Computed values

formula  space group  system  experiment  theory  remark  result
cubic intermetallic Ti3Sn  Pm-3m, #221  -1.5% uniaxial strain along [001]  -  DFT (PBEsol)  -  density of electronic states g(E) within roughly 0.2 eV on either side of the Fermi level 1.366 states/eV per atom; mean Fermi speed 1.916 10⁵ m/s; energy relative to the unstrained structure 0.242 meV/atom; uniaxial normal stress (compression negative) -0.229 GPa
cotunnite (PbCl2)  Pnma  -  band gap 4.86 eV (orthorhombic, 5 K, from n=1 and n=2 excitons, assumed hydrogenic, exciton series)  DFT (PBEsol)  -  computed Eg (direct) 3.844 eV
Ba3TaTi2O9  P4/mmm  -  -  DFT (PBE)  -  volume 13.6 Å³/atom
trigonal Al2Co6NbHfTa2  P3m1, #156  -  -  MACE-MPA-0 (machine-learned potential)  -  modulus of rigidity (Hill average) 67.06 GPa; Hill-averaged Young's modulus 179.3 GPa; C11 319.8 GPa; C12 121.6 GPa; C13 125.7 GPa; C33 269.3 GPa
orthorhombic potassium lithium silver iodide KLiAgI3  Pmm2, #25  -  -  DFT (PBE)  -  ΔHf -1.08 eV atom⁻¹
tetragonal cadmium cobalt nickel carbide Cd2Co3Ni3C2  P-4m2, #115  -  -  DFT (r2SCAN)  -  density of electronic states g(E) within roughly 0.2 eV on either side of the Fermi level 0.641 states/eV per atom
hexagonal ordered FeSe0.5Te0.5  P-6m2, #187  -  -  SevenNet-0 (machine-learned potential)  -  volume 17.4 Å³/atom
trigonal intermetallic MnFe2  P-3m1, #164  +1.5% biaxial strain in the (10-10) plane  -  revTPSS  -  net spin moment 1.81 μB per atom
tetragonal cesium silver lead iodide CsAgPb2I6  P4/mmm, #123  -  -  PET-OMAD-S (machine-learned potential)  -  ΔHf -0.59 eV atom⁻¹
Sn3Se2S4  P-1  -  -  PET-OMAD-S+D3(BJ) (machine-learned potential)  -  ΔHf -0.52 eV atom⁻¹
tetragonal Tl5Sb4Bi  I-4m2, #119  -  -  DFT (PBE)  -  ρ 7.134 g/cm^3; nearest-neighbor distance averaged over all atoms 2.954 Å; lattice parameter along the a axis 4.835 Å; cell parameter along the c axis 34.21 Å; mean distance between the thallium site and the 4 closest atoms 2.962 Å
orthorhombic tungsten molybdenum oxide W2MoO9  Cmmm, #65  +1% biaxial strain in the (001) plane  -  DFT (PBEsol)  -  volume 15.3 Å³/atom
cubic zirconium tin carbide ZrSn3C4  P-43m, #215  -  -  DFT (r2SCAN)  -  volume 16.3 Å³/atom
Ti  P6/mmm  -  shear modulus 60 GPa (polycrystal, resonant ultrasound), Young's modulus 152 GPa (polycrystal, resonant ultrasound); Ti (P63/mmc): Poisson's ratio 0.321 (isotropic), longitudinal speed of sound 6.1 km/s (isotropic), transverse speed of sound 3.12 km/s  GFN1-xTB (tight binding)  -  modulus of rigidity (Hill average) 40.64 GPa; Hill-averaged Young's modulus 111.3 GPa; E − E_hcp 153.9 meV/atom; polycrystalline Poisson's ratio ν (Hill average) 0.370; polycrystalline P-wave velocity 6.724 km/s; polycrystalline transverse sound velocity 3.056 km/s
tetragonal WCs2F4Cl2  P4/mmm, #123  -  -  DFT (PBE)  -  ρ 4.540 g/cm^3; nearest-neighbor distance averaged over all atoms 2.524 Å; lattice parameter along the a axis 4.258 Å; cell parameter along the c axis 12.03 Å; mean distance between the cesium site and the 8 closest atoms 3.332 Å
orthorhombic GeSi2N4  Imma, #74  -1.2% uniaxial strain along [100]  -  DFT (PBEsol)  -  energy relative to the unstrained structure 2.304 meV/atom; uniaxial normal stress (compression negative) -6.789 GPa
rhombohedral lutetium nickel iron oxide LuNiFeO4  R3m, #160  +2.4% biaxial strain in the (0001) plane  -  PET-OMat-S (machine-learned potential)  -  volume 12.6 Å³/atom
trigonal magnesium cadmium zinc sulfide MgCdZn2S4  P3m1, #156  P3m1 order with 40% unlike pairs  -  PET-OMat-S (machine-learned potential)  -  E_rel (reference: P3m1 ordering, 20% unlike pairs) 3.056 meV/atom
trigonal magnesium mercury zinc oxide MgHgZn2O4  P3m1, #156  +6.75% shear strain between [0001] and [1-100]  -  PBEsol+D3(BJ)  -  energy relative to the unstrained structure 1.683 meV/atom; shear stress 1.052 GPa
monoclinic ZrSSe  Cm, #8  -  -  rVV10  -  bulk modulus 36 GPa
La2Ni2Cu4P5  I4/mmm  -  -  DFT (PBE)  -  volume 15.5 Å³/atom
monoclinic Mo2TaCN2  Cm, #8  +0.8% biaxial strain in the (100) plane  -  PET-OMat-S (machine-learned potential)  -  volume 10.7 Å³/atom
monoclinic ordered WSe1.5S0.5  Cm, #8  -3% biaxial strain in the (100) plane  -  r2SCAN+rVV10  -  volume 19.3 Å³/atom
hexagonal Hf2N2S  P6_3/mmc, #194  -  -  DFT (PBEsol)  without LO-TO splitting  highest phonon wavenumber at q = 0 (without LO–TO splitting) 634 cm-1
orthorhombic intermetallic AuAg2In3  Amm2, #38  -  -  DFT (PBE)  -  density of electronic states g(E) within roughly 0.2 eV on either side of the Fermi level 0.292 states/eV per atom
orthorhombic zirconium niobium titanium oxide ZrNbTi2O8  C222, #21  +2.4% biaxial strain in the (010) plane  -  DFT-LDA  doubtful  max. atomic spin moment ms 0.000 μ_B
orthorhombic hafnium titanium niobium silicide HfTi2NbSi4  Pmmm, #47  -2.4% biaxial strain in the (001) plane  -  DFT (PBE)  -  density of electronic states g(E) within roughly 0.2 eV on either side of the Fermi level 0.561 states/eV per atom; energy relative to the unstrained structure 8.991 meV/atom; direction-averaged in-plane stress σip (positive for tension) -3.795 GPa
HgRuP2  R3m  at 6 GPa  -  DFT (PBE)  -  volume 19.9 Å³/atom
triclinic CaGe2O5  P-1, #2  -  volume 11.35 Å³/atom (diffraction)  PET-OMAD-S+D3(BJ) (machine-learned potential)  -  volume 11.1 Å³/atom
trigonal ReV3S6Se2  P3m1, #156  on the lattice of Mo3ReS6Se2  -  PBE+D3(BJ)  -  nearest-neighbor distance averaged over all atoms 2.381 Å; mean distance between the vanadium site and the 6 closest atoms 2.371 Å
rhombohedral indium gallium aluminum oxide In2GaAlO6  R3, #146  +4.5% biaxial strain in the (10-10) plane  -  DFT (r2SCAN)  -  computed Eg (direct) 2.397 eV
monoclinic yttrium scandium tantalum oxide YScTa2O8  C2, #5  +2.25% shear strain between [100] and [010]  -  DFT (PBE)  doubtful  conduction-band effective mass 1.48 m0